Computed values

Q: What does r²SCANh give for hexagonal LiK5Se3 (P-62m) (pressure: 3 GPa)?
A: The calculated minimum vertical band gap is 2.509 eV.

Q: What does DFT-PBE give for rhombohedral InCo4Fe2Sb (R-3m) (+4.5% shear, axes [11-20] and [1-100])?
A: The magnetic moment per atom is 1.41 μ_B/atom.

Q: What does rev-vdW-DF2 give for a two-dimensional (2D) nanosheet of Ge2SeS?
A: The E_vac − E_VBM is 4.40 eV.

Task: estimate the DFT-r2SCAN result for cubic ferrous oxide (Fm-3m) (R-3m starting geometry).
Answer: density of states within about 0.2 eV of the Fermi energy 0.638 states/eV per atom, spin polarization near the Fermi level -99.63 % and largest local magnetic moment (spin contribution) 3.684 Bohr magnetons
In the lab, it shows an ordered moment of 4.03 μB (for Fe, for the composition Fe₀.₉₉O, at 8 K, by neutron diffraction, on a powder).

Task: estimate the DFT-PBEsol result for tetragonal Ru2CeSi2 (I4/mmm) (biaxially strained by -3% in the (100) plane).
Answer: V/N 16.0 Å³ per atom
Experiment gives unstrained Ru2CeSi2 (I4/mmm) a volume of 17.15 Å³/atom (diffraction).

Q: What does MACE-MPA-0 (machine-learned potential) give for cubic ZnMgO2 (Fd-3m)?
A: The energy difference ΔE with respect to the R-3m ordered configuration is 0.221 meV atom⁻¹.

Task: estimate the DFT-r2SCAN result for SrTi2HfO6 (R32).
Answer: density of states within about 0.2 eV of the Fermi energy 0.300 states/eV per atom, spin polarization near the Fermi level 82.96 % and largest local magnetic moment (spin contribution) 0.585 Bohr magnetons

Task: estimate the PET-OMat-S (machine-learned potential) result for TiWAl6 (C2/m).
Answer: enthalpy of formation -0.29 eV per atom

Q: What does Vashishta (force field) give for indium(III) phosphide (biaxially strained by -3% in the (001) plane)?
A: The strain-induced change in total energy is 13.68 meV atom⁻¹ and the mean in-plane stress (negative in compression) is -2.710 GPa.

Q: What does DFT-HSE06 give for SrPbPBr (Pmm2)?
A: The calculated electronic band gap is 0.72 eV.

Q: What does DFT-PBEsol give for bcc rubidium?
A: The bulk elastic modulus is 3 GPa.
In the lab, it shows a bulk modulus of 2.6 GPa (cubic, 298 K).

Q: What does HSE06@PBE give for rhombohedral bismuth(III) telluride (R-3m)?
A: The calculated minimum vertical band gap is 0.536 eV.
In experiments on it, the smallest direct gap is 0.18 eV.

Q: What does DFT-HSE06 give for hexagonal V2SbTe (P-6m2) (using the Cr2SbTe cell parameters)?
A: The magnetic moment per atom is 1.24 μ_B/atom.

Task: estimate the DFT (LDA) result for hexagonal ScAuO2 (P63/mmc).
Answer: calculated minimum vertical band gap 1.883 eV

Task: estimate the DFT-PBE result for orthorhombic AlHf2N3 (Immm) (pressure: 12 GPa).
Answer: V/N 10.4 Å³ per atom

Task: estimate the DFT-PBEsol result for cubic perovskite CaSnO3 (Pm-3m) (at 1.5 GPa).
Answer: electron effective mass 0.23 m_e